First-principles data

Calculations on NiAu4 (Im-3m) with DFT-PBEsol (remark: without LO-TO splitting) yield a highest zone-center phonon frequency of 289 cm-1.
With DFT-PBE, we obtain for orthorhombic hafnium silicate (Cmmm, no. 65) (remark: without LO-TO splitting) a highest zone-center phonon frequency of 832 cm-1. In experiments on HfSiO4 (I41/amd), the highest zone-centre phonon is 1018 cm⁻¹ (Raman spectroscopy).
Calculations on monoclinic V₂MnAuO₇ (C2, no. 5) with PET-OMat-S (machine-learned potential) (remark: without LO-TO splitting) yield a highest zone-center phonon frequency of 830 cm-1.
Calculations on sulvanite Cu3NbS4 (P-43m) (+1% uniaxial strain along [001]) with MACE-MPA-0 (machine-learned potential) (remark: without LO-TO splitting) yield a highest zone-center phonon frequency of 408 cm-1. As measured, unstrained Cu3NbS4 (P-43m) has a highest zone-centre phonon of 440 cm⁻¹ (infrared reflectivity).
With DFT-PBE, we obtain for trigonal ordered Ga₀.₆₂₅Sc₀.₃₇₅N (P3m1, no. 156) (using the Ga₅Al₃N₈ cell parameters) (remark: without LO-TO splitting) a highest zone-center phonon frequency of 791 cm-1.
Calculations on cubic iridium oxide (Pa3̄, no. 205) ((111)-plane biaxial strain: +1%) with PET-OMat-S (machine-learned potential) (remark: without LO-TO splitting) yield a highest zone-center phonon frequency of 661 cm-1. When unstrained IrO2 (rutile, P42/mnm) is measured, the highest zone-centre phonon is 752 cm⁻¹ (Raman scattering).
Calculations on dhcp aluminum ((0001)-plane biaxial strain: +3%) with EAM (force field) (remark: without LO-TO splitting) yield a highest zone-center phonon frequency of 317 cm-1.
With vdW-DF-C09, we obtain for CdCl2-type NiCl2 (R-3m) (remark: without LO-TO splitting) a highest zone-center phonon frequency of 275 cm-1.